DFT results

HfZrN2 (P-6m2, no. 187), +2.4% biaxial strain in (0001), no Poisson relaxation / DFT-PBEsol / calculated energy gap: 0.0 eV
ε-InSe / HSE06@PBE / calculated energy gap: 0.9 eV [measured: band gap 1.31 eV (4 K, near-band-edge photoluminescence peak)]
Cd2SeSO8 (Amm2) / PBE+U / calculated energy gap: 2.3 eV
TlAuSnF6 (P3m1, no. 156) / DFT-PBEsol / calculated energy gap: 1.6 eV
ilmenite-type MgSnO3 / r2SCAN+rVV10 / calculated energy gap: 3.2 eV [measured: MgSnO3 (phase not stated): optical gap 3.38 eV (film, direct allowed, spray-deposited from 1:1 Mg:Sn solution, annealed at 500 C, Tauc plot)]
B2PN (P-4m2, no. 115), (001)-plane biaxial strain: -0.8% / GW (G0W0@PBE) / calculated energy gap: 1.3 eV
HfOS (P213) / HSE06@PBE / calculated energy gap: 4.1 eV
AuInCr4S8 (F-43m, no. 216), in the ferromagnetic phase / DFT-r2SCAN / calculated energy gap: 0.2 eV
rock-salt NaH / DFT-HSE06 / calculated energy gap: 4.8 eV
clinocervantite (SbO2) / DFT-HSE06 / calculated energy gap: 3.4 eV [measured: SbO2 (phase not stated): optical gap 2.95 eV (UV spectroscopy)]
TiSiO4 (P6_3mc, no. 186), (0001)-plane biaxial strain: +1% / GW (G0W0@PBEsol) / calculated energy gap: 7.1 eV
D022 NbPd3 / WC / calculated energy gap: 0.0 eV
TaNbC2 (C2/m, no. 12), chemically ordered, R-3m / DFT-PBE / calculated energy gap: 0.0 eV
SnTi3O8 (Cmmm, no. 65) / r2SCAN0 / calculated energy gap: 4.5 eV
LiFeF4 (I4_1/amd, no. 141), 2.5 GPa / DFT-PBE (remark: not the ground state; doubtful) / calculated energy gap: 1.1 eV
Cd3ZnTe4 (P-43m, no. 215) / DFT (LDA) / calculated energy gap: 0.5 eV
14H-SiC (P3m1, no. 156), (10-10)-plane biaxial strain: -3% / revPBE / calculated energy gap: 1.5 eV [measured: unstrained SiC (2H, P63mc): band gap 3.3 eV (indirect)]
Fe2CoPt3Ni2 (Pmm2, no. 25) / DFT (LDA) / calculated energy gap: 0.0 eV
3R-LaCuO2 / PBEsol+D3(BJ)+U / calculated energy gap: 3.1 eV
BaGeF6 (R-3m), +2.4% biaxial strain in the (0001) plane / DFT-HSE06 / calculated energy gap: 7.9 eV
AgBiSeTe (R3m, no. 160), (11-20)-plane biaxial strain: +2.4% / DFT-PBEsol / calculated energy gap: 0.3 eV
YbC6 (P6_3/mmc, no. 194), -2.25% biaxial strain in (0001), no Poisson relaxation / PBE+D4 (remark: 4f levels left out) / calculated energy gap: 0.0 eV [measured: unstrained YbC6 (P63/mmc): band gap 0 eV (a metal, no gap)]
TiSi (Cmmm, no. 65) / LAK / calculated energy gap: 0.0 eV [measured: TiSi (Pnma): band gap 0 eV (metallic, no gap)]
CrSeTe (P3m1), +1.5% shear strain between [0001] and [11-20] / DFT-PBEsol / calculated energy gap: 0.0 eV